Computed values

Task: estimate the MS2 result for zinc-blende gallium phosphide (F-43m).
Answer: mean atomic volume 20.7 Å^3/atom
Measurements on it find a volume of 20.24 Å³/atom (diffraction).

Task: estimate the r2SCAN meta-GGA result for ordered Ga<sub>0.25</sub>In<sub>0.75</sub>As<sub>0.75</sub>Sb<sub>0.25</sub> (P3m1).
Answer: mass density 5.502 g/cm^3, mean nearest-neighbour (NN) spacing 2.605 angstrom, a-axis length 4.311 angstrom, c 14.26 angstrom and In-site bond length averaged over the 4 nearest neighbours 2.686 angstrom

Q: What does GGA-PBEsol give for ordered Hf<sub>0.5</sub>Ti<sub>1.5</sub>SiC<sub>3</sub> (P3m1) (remark: doubtful)?
A: The average electron effective mass is 0.71 m₀.

Q: What does LDA (VWN) give for ordered Sn<sub>0.5</sub>Ge<sub>0.5</sub>Te (Pm) (remark: doubtful: it includes the strain energy of another functional's geometry)?
A: The energy relative to the composition-weighted average of GeTe and SnTe in their R3m forms is 26.00 meV atom⁻¹.